Computed values

We ran HSE06 on AuF6K (R-3m, #166) and found that its volume is 16.3 Å³ per atom. Measurements on it find a volume of 14.83 Å³/atom (diffraction). When Al2S2Te (I41md, #109) is calculated with PBEsol, the volume is 24.8 Å³ per atom.